First-principles data

crystal & space group & system & method & remark & result & experiment \\
\hline
BaCuGa$_{3}$ & I4mm & +2.4% biaxial strain in the (001) plane & r2SCAN & - & volume 21.8 Å³/atom & - \\
ZnTa$_{4}$In$_{5}$ & P4/mmm & on the lattice of ZnZr4In5 & vdW-DF3-opt2 & - & density of states within about 0.2 eV of the Fermi level 0.743 states/eV per atom & - \\
Zr$_{5}$FeZn$_{4}$ & P4/mmm & - & PBEsol+SOC & - & magnetic moment 0.05 μB/atom & - \\
infinite-layer YNiO$_{2}$ & P4/mmm & - & AM05+U & - & density of states within about 0.2 eV of the Fermi level 0.318 states/eV per atom; mean Fermi velocity 5.027 10⁵ m/s & - \\
La$_{2}$PdAuAg$_{4}$ & P1 & P1 order with 33% unlike pairs & PBEsol & - & volume 20.6 Å³/atom & - \\
ScGaAl2N4 & Cm & - & HSE06 & - & volume 11.6 Å³/atom & - \\
Ca$_{2}$YS$_{3}$ & P$\bar{3}$m1 & - & LDA & - & lowest optical phonon at the zone centre (negative if imaginary) 127.3 cm⁻¹ & - \\
Zn$_{2}$CrS$_{4}$ & I$\bar{4}$2m & - & rev-vdW-DF2 & - & computed band gap 0.52 eV & - \\
MnNi$_{8}$Pt$_{2}$Pd & Amm2 & - & PBEsol & - & magnetic moment 0.77 μB/atom & - \\
KCdCrBr6 & P312 & - & PBEsol & - & volume 32.1 Å³/atom & - \\
SrPt3B & P4mm & - & AM05 & - & formation energy -0.56 eV/atom & - \\
InAl$_{3}$N$_{3}$Sb & Cm & - & HSE06 & - & formation energy -0.63 eV/atom & - \\
Pd$_{5}$PbSb & P4/mmm & - & LDA & doubtful: it includes the strain energy of another functional's geometry & formation energy -0.32 eV/atom & - \\
Au3Ag2Zn & Cmmm & - & PET-MAD-S 1.6 (machine-learned potential) & - & volume 17.0 Å³/atom & - \\
CoPtCuAl$_{5}$ & P4mm & - & PET-OMat-S (machine-learned potential) & - & formation energy -0.43 eV/atom & - \\
Ag$_{4}$Co$_{3}$IrTe$_{8}$ & R$\bar{3}$m & -2% biaxial strain in the (0001) plane & PBEsol+DMFT & - & largest lasting moment of a d shell in the paramagnet 0.182 μB; largest instantaneous moment of a d shell 1.311 μB; mass enhancement of the quasiparticles 1.186 & - \\
Mn$_{2}$InAl & P4/mmm & - & RPA@PBEsol & doubtful: it includes the strain energy of another functional's geometry & formation energy -0.05 eV/atom & - \\
InZrN$_{2}$ & Fd$\bar{3}$m & - & MACE-MPA-0 (machine-learned potential) & - & bulk modulus 120 GPa & - \\
NiTaNb2W4 & C2/m & - & PET-OMat-S (machine-learned potential) & without LO-TO splitting & highest zone-center phonon 279 cm-1 & - \\
CuCo$_{3}$Al$_{2}$ & P4/mmm & on the lattice of TiCo3Al2 & r2SCAN & - & density of states within about 0.2 eV of the Fermi level 0.610 states/eV per atom; spin polarisation near the Fermi level -40.82 %; largest spin moment on one atom 1.418 μB & - \\
Ti2CoPtSi2 & R3m & - & PET-OMat-S (machine-learned potential) & - & elastic constant C11 199.9 GPa; elastic constant C12 103.4 GPa; elastic constant C13 126.0 GPa; elastic constant C33 181.9 GPa; elastic constant C44 -44.18 GPa & - \\
CsS$_{3}$Br & R3m & on the lattice of CsS3Cl & HSE06 & - & computed smallest direct gap 2.835 eV & - \\
LuCu$_{7}$O$_{12}$ & Im$\bar{3}$ & - & MACE-MPA-0 (machine-learned potential) & - & lowest optical phonon at the zone centre (negative if imaginary) 62.35 cm⁻¹ & - \\
MgHgTe$_{2}$ & Pmn2$_{1}$ & - & HSE06 & - & computed band gap 1.31 eV & - \\
MgNi$_{2}$O$_{4}$ & Cmcm & on the lattice of MgTi2O4 & r2SCAN & - & magnetic moment 0.29 μB/atom & - \\
hexagonal FeGe & P6/mmm & +2.4% uniaxial strain along [11-20] & PBEsol & - & density of states within about 0.2 eV of the Fermi level 0.847 states/eV per atom; spin polarisation near the Fermi level -58.02 %; largest spin moment on one atom 1.481 μB; energy relative to the unstrained cell 5.189 meV/atom; uniaxial stress, positive in tension 4.540 GPa & unstrained FeGe (hexagonal, P6/mmm): ordered moment = 1.67 μB (for Fe, 4.2 K) \\
CoN & P$\bar{6}$m2 & - & PBEsol & - & computed band gap 0.00 eV & - \\
NaHoO2 & C2/m & P2/m order with 50% unlike pairs & PBEsol & - & largest spin moment on one atom 3.833 μB; energy relative to the R-3m order -0.036 meV/atom & - \\
TaNbC$_{2}$ & Cm & - & PET-OMAD-S (machine-learned potential) & - & volume 11.0 Å³/atom & - \\
B$_{2}$ClBr$_{5}$ & Pm & - & HSE06+D3 & - & lattice constant a 6.584 Å; lattice constant c 6.608 Å; density 2.789 g/cm³; mean distance to the nearest neighbour 1.853 Å; β of the conventional cell 119.7 °; shortest distance from B to its first shell of neighbours 1.728 Å & - \\
beta-V$_{2}$O$_{5}$ & - & +2% biaxial strain in the (001) plane & MS-PBEl & - & computed smallest direct gap 2.002 eV & unstrained V2O5 (Pmmn): smallest direct gap = 2.3 eV (powder, diffuse reflectance) \\
WSi & P2$_{1}$3 & +4.5% uniaxial strain along [111], other dimensions held & HSE06 & - & density of states within about 0.2 eV of the Fermi level 0.407 states/eV per atom & - \\